Relaxed structures from a DFT study of Cr on Zn's site in ZnO (P63mc)

They can include metastable forms, forms that only their symmetry keeps from distorting, and reference structures, such as a clean host or a free molecule. Many lattices were held, and may come from another functional.

A supercell with the defect (1 Cr, 36 O and 35 Zn atoms, charge +2, net moment 2 μB), relaxed in r2SCAN:
72
Lattice="9.7223 0 0 4.8612 8.4198 0 0 0 10.4402" pbc="T T T"
Zn 3.295 1.903 0.013
Zn 6.436 1.903 0.013
Zn 8.055 4.708 0.014
Zn 11.397 4.708 0.014
Zn 6.484 7.426 0.014
Zn 12.968 7.426 0.014
Zn 9.726 7.487 0.02
O 9.719 1.867 1.792
O 3.23 1.87 1.968
O 6.485 1.87 1.968
O 4.858 4.675 1.965
O 8.102 4.668 1.968
O 11.336 4.667 1.968
O 6.474 7.487 1.969
O 9.719 7.482 1.986
O 12.964 7.486 1.969
Zn 1.668 0.901 2.637
Zn 4.857 0.931 2.623
Zn 8.044 0.9 2.636
Zn 3.246 3.744 2.625
Zn 6.468 3.744 2.624
Zn 9.718 3.796 2.637
Zn 4.857 6.534 2.625
Zn 8.1 6.546 2.623
Zn 11.336 6.545 2.623
O 1.613 0.944 4.583
O 4.864 0.943 4.594
O 8.114 0.943 4.583
O 3.239 3.742 4.594
O 6.489 3.742 4.594
O 9.725 3.732 4.583
O 8.101 6.549 4.594
O 11.349 6.548 4.594
O 4.864 6.556 4.594
Zn 3.249 1.878 5.221
Zn 6.48 1.878 5.222
Zn 9.726 1.873 5.225
Zn 4.865 4.68 5.21
Zn 8.1 4.683 5.221
Zn 11.352 4.683 5.222
Zn 6.485 7.481 5.222
Zn 9.726 7.487 5.21
Zn 12.967 7.481 5.222
O 3.232 1.866 7.217
O 6.486 1.866 7.218
O 9.72 1.869 7.224
O 4.859 4.676 7.192
O 8.106 4.673 7.217
O 11.333 4.673 7.218
O 6.48 7.49 7.218
O 9.72 7.483 7.192
O 12.96 7.49 7.218
Zn 1.624 0.93 7.764
Zn 4.858 0.924 7.806
Zn 8.092 0.93 7.764
Zn 3.247 3.746 7.809
Zn 6.469 3.746 7.809
Zn 9.719 3.747 7.763
Zn 4.858 6.536 7.809
Zn 8.108 6.552 7.806
Zn 11.331 6.552 7.806
O 4.864 0.932 9.802
O 3.236 3.739 9.797
O 6.493 3.739 9.797
O 4.864 6.559 9.797
O 8.11 6.553 9.802
O 11.34 6.553 9.802
O 1.484 1.017 9.869
O 8.244 1.016 9.869
O 9.725 3.582 9.869
Cr 9.726 1.872 10.432
Zn 4.865 4.679 10.431

A supercell with the defect (1 Cr, 96 O and 95 Zn atoms, charge +2, net moment 2 μB), relaxed in r2SCAN:
192
Lattice="12.9631 0 0 6.4815 11.2264 0 0 0 15.6603" pbc="T T T"
Zn 3.3 1.904 0.018
Zn 9.663 1.904 0.017
Zn 11.284 4.713 0.018
Zn 14.642 4.712 0.018
Zn 12.964 7.497 0.004
Zn 8.104 10.222 0.017
Zn 17.823 10.222 0.016
Zn 11.354 10.285 0.003
Zn 14.574 10.285 0.003
O 12.961 1.87 1.789
O 3.227 1.873 1.971
O 6.48 1.87 1.962
O 9.733 1.873 1.971
O 4.857 4.675 1.964
O 8.104 4.675 1.964
O 11.346 4.665 1.971
O 14.578 4.664 1.971
O 6.481 7.487 1.964
O 9.722 7.484 1.963
O 12.962 7.479 1.976
O 16.202 7.483 1.962
O 8.093 10.299 1.971
O 11.338 10.292 1.976
O 14.586 10.292 1.976
O 17.831 10.298 1.97
Zn 1.668 0.905 2.641
Zn 4.87 0.933 2.617
Zn 8.089 0.933 2.617
Zn 11.289 0.904 2.641
Zn 3.253 3.749 2.63
Zn 6.48 3.743 2.606
Zn 9.707 3.749 2.63
Zn 12.961 3.797 2.641
Zn 4.862 6.547 2.606
Zn 8.099 6.547 2.606
Zn 11.338 6.558 2.617
Zn 14.586 6.557 2.617
Zn 6.48 9.338 2.63
Zn 9.728 9.345 2.617
Zn 16.195 9.344 2.618
Zn 12.962 9.354 2.615
O 1.604 0.946 4.579
O 4.855 0.939 4.587
O 8.11 0.939 4.587
O 11.36 0.946 4.579
O 3.236 3.74 4.593
O 6.482 3.742 4.581
O 9.728 3.74 4.593
O 12.964 3.723 4.579
O 4.861 6.55 4.581
O 11.344 6.542 4.587
O 14.583 6.542 4.587
O 8.103 6.55 4.581
O 6.482 9.362 4.593
O 9.717 9.361 4.587
O 12.964 9.356 4.588
O 16.211 9.36 4.587
Zn 3.243 1.873 5.237
Zn 6.482 1.873 5.221
Zn 9.722 1.873 5.237
Zn 4.865 4.68 5.221
Zn 8.1 4.68 5.221
Zn 11.342 4.679 5.237
Zn 14.586 4.679 5.237
Zn 6.482 7.482 5.221
Zn 9.722 7.485 5.221
Zn 12.964 7.485 5.223
Zn 16.206 7.484 5.221
Zn 8.102 10.29 5.237
Zn 11.344 10.291 5.223
Zn 14.584 10.291 5.223
Zn 17.826 10.29 5.237
Zn 12.964 1.872 5.271
O 3.234 1.869 7.209
O 6.481 1.869 7.198
O 9.728 1.869 7.21
O 12.963 1.871 7.235
O 4.858 4.676 7.199
O 8.105 4.676 7.199
O 11.347 4.673 7.21
O 14.578 4.673 7.209
O 6.481 7.488 7.199
O 9.723 7.485 7.198
O 12.963 7.481 7.2
O 16.202 7.485 7.198
O 8.1 10.297 7.21
O 11.34 10.292 7.199
O 14.586 10.292 7.199
O 17.826 10.297 7.21
Zn 4.863 0.935 7.828
Zn 8.099 0.935 7.828
Zn 3.242 3.743 7.835
Zn 6.481 3.742 7.822
Zn 9.72 3.743 7.835
Zn 4.86 6.548 7.822
Zn 8.102 6.549 7.822
Zn 11.341 6.55 7.829
Zn 14.583 6.55 7.829
Zn 6.481 9.353 7.835
Zn 9.723 9.354 7.829
Zn 12.963 9.355 7.82
Zn 16.202 9.354 7.829
Zn 1.625 0.932 7.856
Zn 11.337 0.932 7.856
Zn 12.963 3.748 7.856
O 1.623 0.935 9.845
O 4.861 0.937 9.814
O 8.104 0.937 9.814
O 11.342 0.935 9.845
O 3.24 3.742 9.823
O 6.483 3.741 9.805
O 9.725 3.742 9.823
O 12.964 3.744 9.845
O 4.861 6.55 9.805
O 11.343 6.548 9.814
O 14.585 6.548 9.814
O 8.104 6.55 9.805
O 6.483 9.358 9.823
O 9.722 9.356 9.815
O 12.964 9.356 9.803
O 16.207 9.356 9.814
Zn 3.253 1.875 10.438
Zn 6.483 1.874 10.427
Zn 9.712 1.875 10.438
Zn 12.964 1.871 10.431
Zn 4.868 4.682 10.423
Zn 8.097 4.682 10.424
Zn 11.336 4.687 10.438
Zn 14.593 4.687 10.438
Zn 6.483 7.478 10.424
Zn 9.722 7.484 10.428
Zn 12.964 7.489 10.424
Zn 16.207 7.483 10.427
Zn 8.106 10.28 10.439
Zn 11.348 10.29 10.424
Zn 14.581 10.29 10.424
Zn 17.822 10.28 10.438
O 3.237 1.869 12.446
O 6.481 1.872 12.417
O 9.725 1.869 12.446
O 4.863 4.679 12.412
O 8.099 4.679 12.412
O 11.345 4.675 12.446
O 14.58 4.675 12.446
O 6.481 7.481 12.412
O 9.722 7.484 12.417
O 12.963 7.485 12.412
O 16.204 7.483 12.417
O 8.101 10.294 12.447
O 11.344 10.29 12.412
O 14.582 10.29 12.412
O 17.824 10.293 12.446
O 12.962 1.87 12.456
Zn 1.63 0.929 12.977
Zn 4.873 0.927 13.03
Zn 8.089 0.926 13.029
Zn 11.331 0.929 12.977
Zn 6.481 3.743 13.032
Zn 3.257 3.751 13.031
Zn 9.705 3.751 13.031
Zn 12.963 3.753 12.978
Zn 4.862 6.547 13.031
Zn 8.101 6.547 13.031
Zn 11.344 6.563 13.03
Zn 14.582 6.563 13.029
Zn 6.481 9.335 13.031
Zn 9.736 9.348 13.03
Zn 16.19 9.348 13.029
Zn 12.963 9.355 13.031
O 4.842 0.93 15.021
O 8.12 0.929 15.02
O 3.233 3.738 15.021
O 6.482 3.734 15.018
O 9.731 3.737 15.021
O 11.358 6.536 15.021
O 14.569 6.535 15.021
O 4.855 6.553 15.017
O 8.109 6.553 15.017
O 6.482 9.365 15.021
O 9.719 9.374 15.02
O 12.963 9.355 15.018
O 16.208 9.373 15.02
O 1.48 1.018 15.092
O 11.481 1.016 15.092
O 12.964 3.579 15.092
Zn 6.482 1.866 15.646
Cr 12.962 1.87 15.647
Zn 4.876 4.686 15.648
Zn 8.089 4.686 15.648
Zn 6.482 7.469 15.648
Zn 9.728 7.487 15.646
Zn 16.2 7.486 15.646

A supercell with the defect (1 Cr, 36 O and 35 Zn atoms, charge +2, net moment 2 μB), relaxed in HSE06 with r2SCAN's correction to the forces for the k-mesh:
72
Lattice="9.7644 0 0 4.8822 8.4562 0 0 0 10.4873" pbc="T T T"
Zn 3.308 1.915 0.015
Zn 6.459 1.917 0.016
Zn 8.082 4.726 0.016
Zn 11.45 4.725 0.015
Zn 6.506 7.454 0.016
Zn 9.767 7.518 0.018
Zn 13.026 7.453 0.017
O 9.762 1.877 1.784
O 3.248 1.88 1.977
O 6.514 1.88 1.978
O 4.88 4.696 1.976
O 8.136 4.691 1.978
O 11.389 4.691 1.978
O 6.503 7.518 1.978
O 9.763 7.515 1.995
O 13.022 7.518 1.978
Zn 1.685 0.902 2.643
Zn 4.88 0.934 2.636
Zn 8.077 0.904 2.642
Zn 3.262 3.762 2.638
Zn 6.497 3.762 2.638
Zn 9.762 3.824 2.642
Zn 4.88 6.563 2.639
Zn 8.138 6.577 2.636
Zn 11.386 6.577 2.636
O 1.621 0.946 4.599
O 4.885 0.945 4.616
O 8.149 0.946 4.599
O 9.767 3.749 4.598
O 3.253 3.758 4.617
O 6.515 3.758 4.617
O 4.884 6.583 4.617
O 8.136 6.577 4.616
O 11.397 6.577 4.616
Zn 3.264 1.885 5.244
Zn 6.508 1.885 5.244
Zn 9.768 1.881 5.236
Zn 4.885 4.7 5.236
Zn 8.134 4.703 5.244
Zn 11.401 4.703 5.244
Zn 6.512 7.512 5.244
Zn 9.768 7.519 5.237
Zn 13.023 7.513 5.244
O 9.762 1.877 7.245
O 4.88 4.696 7.228
O 9.762 7.515 7.23
O 3.245 1.872 7.251
O 6.515 1.872 7.251
O 8.143 4.692 7.25
O 11.381 4.692 7.251
O 6.509 7.524 7.251
O 13.016 7.524 7.251
Zn 1.627 0.936 7.79
Zn 4.879 0.928 7.843
Zn 8.131 0.935 7.79
Zn 3.26 3.761 7.843
Zn 6.499 3.761 7.843
Zn 9.761 3.759 7.79
Zn 4.879 6.566 7.843
Zn 8.142 6.579 7.844
Zn 11.381 6.579 7.843
O 3.249 3.755 9.842
O 6.517 3.756 9.842
O 4.883 6.585 9.842
O 4.884 0.937 9.851
O 1.471 1.029 9.921
O 8.296 1.031 9.922
O 9.764 3.577 9.921
O 8.141 6.579 9.851
O 11.39 6.579 9.851
Cr 9.767 1.88 10.484
Zn 4.884 4.699 10.479

A supercell with the defect (1 Cr, 36 O and 35 Zn atoms, charge +2, net moment 2 μB), relaxed in PBEsol with r2SCAN's correction to the forces for the k-mesh:
72
Lattice="9.708 0 0 4.854 8.4074 0 0 0 10.449" pbc="T T T"
Zn 3.287 1.9 0.015
Zn 6.427 1.902 0.015
Zn 8.042 4.702 0.016
Zn 11.379 4.699 0.015
Zn 6.474 7.416 0.015
Zn 12.95 7.416 0.016
Zn 9.713 7.477 0.022
O 9.705 1.865 1.789
O 3.227 1.867 1.969
O 6.476 1.868 1.969
O 4.851 4.668 1.967
O 8.089 4.662 1.969
O 11.321 4.661 1.968
O 6.465 7.475 1.969
O 9.706 7.471 1.987
O 12.946 7.476 1.969
Zn 1.665 0.901 2.636
Zn 4.851 0.93 2.627
Zn 8.037 0.902 2.637
Zn 3.241 3.738 2.629
Zn 6.459 3.739 2.63
Zn 9.703 3.791 2.637
Zn 4.851 6.525 2.629
Zn 8.089 6.537 2.627
Zn 11.321 6.536 2.627
O 1.611 0.942 4.583
O 4.857 0.942 4.597
O 8.104 0.943 4.583
O 3.234 3.736 4.597
O 6.48 3.737 4.597
O 9.711 3.727 4.583
O 4.858 6.547 4.597
O 8.09 6.539 4.597
O 11.334 6.539 4.597
Zn 3.244 1.874 5.228
Zn 6.473 1.875 5.228
Zn 9.713 1.871 5.231
Zn 4.858 4.674 5.215
Zn 8.09 4.676 5.228
Zn 11.334 4.676 5.228
Zn 6.476 7.471 5.228
Zn 9.713 7.477 5.216
Zn 12.949 7.472 5.228
O 3.225 1.861 7.221
O 6.475 1.861 7.222
O 9.704 1.865 7.225
O 4.851 4.668 7.196
O 8.094 4.664 7.221
O 11.315 4.664 7.221
O 6.47 7.478 7.221
O 9.705 7.471 7.196
O 12.941 7.478 7.221
Zn 1.619 0.927 7.778
Zn 4.85 0.921 7.815
Zn 8.08 0.927 7.778
Zn 3.241 3.738 7.816
Zn 6.459 3.738 7.816
Zn 9.703 3.739 7.777
Zn 4.85 6.525 7.816
Zn 8.095 6.541 7.814
Zn 11.314 6.54 7.815
O 4.857 0.931 9.809
O 3.231 3.734 9.802
O 6.482 3.735 9.802
O 4.857 6.548 9.802
O 8.099 6.544 9.808
O 11.324 6.543 9.808
O 1.48 1.016 9.877
O 8.231 1.015 9.878
O 9.71 3.576 9.876
Cr 9.711 1.87 10.441
Zn 4.857 4.672 10.443
